Within r²SCAN, TiCoRuAl in F-43m is found to have a theoretical density of 7.53 g/cm^3, an energy above the convex hull of competing phases of -24 meV atom⁻¹ and an atomization energy per atom of 5.57 eV atom⁻¹. Within r²SCAN, alpha-Li2IrO3 in C2/m is found to have a bulk modulus of 134 GPa. When it is measured, the bulk modulus is 106 GPa (single crystal, synchrotron single-crystal XRD to 3.8 GPa). The (1 0 0) surface plane of MgCdSe₂ in P-4m2 was studied in r2SCAN+rVV10 (remark: from the mean of two faces 0.3 eV apart), where its electron affinity χ from a semilocal functional equals 4.24 eV and its ionisation energy I at the semilocal level equals 6.27 eV. Interstitial hydrogen (Hᵢ) in TlDyS₂ in R-3m was studied in the study of a defect in HSE06 (with r2SCAN+rVV10's lattice and size correction) (remark: 4f levels left out), where its acceptor transition level of the defect above the valence band maximum (HSE06) equals 1.01 eV, its HSE06 ionization energy of the deepest defect level, measured from the nearer band edge equals 1.00 eV, its EC − ED of interstitial hydrogen (HSE06) equals 1.00 eV and its E_f(H_i⁺, EF = E_VBM) from HSE06 referenced to H₂(g) equals 0.97 eV. The (100) surface of FeCo6Al5 in Cmmm was studied in RPBE (remark: on (100), next to Co and Fe), where its RPBE dissociative adsorption energy of N₂ (adjacent fragments) equals -1.21 eV. Interstitial Fe in Mg3Te2Se in Cc was studied in r2SCAN+rVV10, where its binding energy (BE) of one additional Fe atom equals -3.30 eV, its lattice volume expansion due to a single iron interstitial equals 2.2 Å^3 and its total magnetic moment of the cell with one extra Fe atom relative to the pristine cell equals 2 μB. K2CdSnO4 in C2 was studied in r2SCAN+rVV10, where its V/N equals 17.1 Å³ per atom. CaIn₂O₄ in Pnma was studied in HSEsol, where its E_f equals -2.13 eV atom⁻¹. MnNi3Ga in Cmmm was studied in r²SCAN, where its E_f equals -0.31 eV atom⁻¹. Within r2SCAN+U+rVV10, the (001) surface of VO2(B) in C2/m is found to have a surface energy σ of 0.76 J/m². Hf4Bi3Te in Pmmn was studied in r2SCAN+rVV10, where its theoretical density equals 11.85 g/cm^3, its energy above the convex hull of competing phases equals -3 meV atom⁻¹, its atomization energy per atom equals 5.03 eV atom⁻¹ and its Fermi-level density of states equals 0.41 per eV per atom. Sr₁₆Co₇SnTe₈O₄₈ in P-1 was studied in r2SCAN+U, where its E_f equals -2.23 eV atom⁻¹.